DFT results

tetragonal KSbO2S [P4mm, #99] (shear strain of +4.5% between the [001] and [110] directions) was studied in MACE-MPA-0 (machine-learned potential), where its energy difference ΔE with respect to the unstrained lattice equals 2.900 meV atom⁻¹ and its σ_shear equals 1.053 GPa.

A freestanding sheet of PtSSe was studied in SevenNet-0 (machine-learned potential) (remark: without LO-TO splitting), where its highest-frequency Γ mode without LO–TO splitting equals 267 cm⁻¹.

Within PBE+D3(BJ), trigonal Mo4SSe3Te4 [P3m1, #156] is found to have a formation energy per atom of -0.49 eV atom⁻¹.

orthorhombic CrTa2CN2 [Imm2, #44] was studied in MACE-MPA-0 (machine-learned potential), where its volume equals 10.1 Å3/atom.

tetragonal AlNbO4 [P-4m2, #115] was studied in PBEsol (remark: doubtful), where its conduction-band effective mass equals 0.69 m_0.

When PbSb2O6 (P-31m) is measured, a = 5.301, c = 5.379 Å (diffraction). Within PBEsol, trigonal PbSb2O6 [P-31m, #162] is found to have a lattice constant a of 5.334 Å, a c of 5.366 Å, a ρ_calc of 6.866 g/cm³ and a mean nearest-neighbour (NN) spacing of 2.070 Å.

Within PBEsol, trigonal GaAlAsSb [P3m1, #156] ((0001) plane strained biaxially by -1%) is found to have a computed minimum direct energy gap of 0.346 eV.

Within GW (G₀W₀@PBE), rhombohedral KNbO3 [R3m] is found to have a computed band gap of 3.76 eV.

hexagonal Ta2Nb2ZrMoN6 [P-6, #174] was studied in r2SCAN, where its volume equals 11.6 Å3/atom.

orthorhombic MnFe2Co8Ni [Cmm2, #35] ((001) plane strained biaxially by -2.4%) was studied in PBE, where its volume equals 11.0 Å3/atom.

Within PET-OMat-S (machine-learned potential), MnNi3Al2 [P4/mmm] is found to have a single-crystal elastic constant C44 of 109.2 GPa and a ν_VRH of 0.348.

A freestanding sheet of Bi2Te3 was studied in HSE06@PBE, where its computed band gap equals 1.39 eV.

monoclinic Ni3GeO4 [Cm, #8] (uniaxial strain ∥ [001]: +1%) was studied in rev-vdW-DF2, where its density of electronic states g(E) within roughly 0.2 eV on either side of the Fermi level equals 0.455 states/eV per atom, its spin polarization near E_F equals -23.37 %, its maximum local spin moment equals 1.434 μB, its energy difference ΔE with respect to the unstrained lattice equals 0.309 meV atom⁻¹ and its σ (uniaxial, tension positive) equals 1.215 GPa.

Within PBE, CdZn3S2Te2 [P-4m2] (+0.8% biaxial strain in the (001) plane) is found to have a volume of 26.1 Å3/atom.

rhombohedral Zr4C3N [R-3m, #166] ((10-10) plane strained biaxially by -0.8%) was studied in PBE, where its ε_zz (z normal to the (10-10) plane) equals 0.410 %.

Within r2SCAN, orthorhombic CdZnSn4O10 [Amm2, #38] ((010) plane strained biaxially by -2%) is found to have a lattice constant a of 10.33 Å, a lattice parameter b of 4.018 Å, a c of 10.32 Å, a ρ_calc of 6.299 g/cm³, a mean nearest-neighbour (NN) spacing of 2.021 Å and a shortest Cd–neighbor distance in the first coordination shell of 2.122 Å.